Computed values

In experiments on GaSe (phase not stated), the smallest direct gap is 2.0 eV (single crystal, 298 K, E0 reflection peak at zone centre, same for both polarizations). GaSe [No. 12] was studied in HSE06+D3(BJ), where its calculated Eg^dir equals 2.104 eV.
Experimentally, unstrained MgSe (zinc blende, F-43m) has a band gap of 4.05 eV (300 K). Within M06-2X, wurtzite MgSe [No. 186] (+1.5% biaxial strain in the (11-20) plane, other dimensions held) is found to have a calculated Eg^dir of 5.634 eV.
HgMg2O3 [No. 166] was studied in DFT-PBEsol, where its calculated Eg^dir equals 2.094 eV.
Within hybrid DFT (HSE06), CdSb2 [Pna21] is found to have a calculated Eg^dir of 1.177 eV.
Experimentally, AlN (F-43m) has a smallest direct gap of 5.93 eV (film, spectroscopic ellipsometry). AlN [No. 216] (+4.5% uniaxial strain along [001]) was studied in DFT (r2SCAN), where its calculated Eg^dir equals 4.637 eV.
In experiments on ZnTe (P63mc), the band gap is 2.3 eV (nanostructure, micro-photoluminescence of single nanowires at room temperature). Within r²SCAN0, wurtzite ZnTe (+2.4% biaxial strain in the (0001) plane, other dimensions held) is found to have a calculated Eg^dir of 3.014 eV.
Within hybrid DFT (HSE06), Al2In4AsSb5 [No. 156] (-2% biaxial strain in the (0001) plane) is found to have a calculated Eg^dir of 0.319 eV, a total energy per atom referenced to zero strain of 9.005 meV/atom and a mean biaxial stress (tension positive) of -2.299 GPa.
In experiments on CdTiO3 (Pnma), the band gap is 2.8 eV (powder, diffuse reflectance). Within SCAN0, CdTiO3 [R3c] is found to have a calculated Eg^dir of 5.171 eV.
Tl2NaKI4 [No. 10] (-1.5% uniaxial strain along [100]) was studied in evGW@r²SCAN, where its calculated Eg^dir equals 4.854 eV.
Within TASK, HgMgS2 [No. 156] (+2.25% uniaxial strain along [1-100], other dimensions held) is found to have a calculated Eg^dir of 1.611 eV.
Within r²SCAN0, Pb3S2Se [Cmcm] is found to have a calculated Eg^dir of 2.543 eV.
Within Hartree-Fock, HgCd2Be2Te5 [No. 160] is found to have a calculated Eg^dir of 7.003 eV.
Within DFT (r2SCAN), GaGeP [P3m1] (+1.5% shear strain between [0001] and [11-20]) is found to have a calculated Eg^dir of 1.159 eV.
As measured, HfO2 (phase not stated) has a smallest direct gap of 5.9 eV. Within LAK, ferroelectric orthorhombic HfO2 is found to have a calculated Eg^dir of 5.304 eV.
As measured, SiO2 (P42/mnm) has an optical gap of 8.75 eV (single crystal, 290 K, optical absorption threshold). Within N12, beta-cristobalite SiO2 [No. 122] is found to have a calculated Eg^dir of 6.266 eV.
Within hybrid DFT (HSE06), AlIn4Sb3P2 [No. 8] (+1% biaxial strain in the (001) plane) is found to have a calculated Eg^dir of 0.706 eV.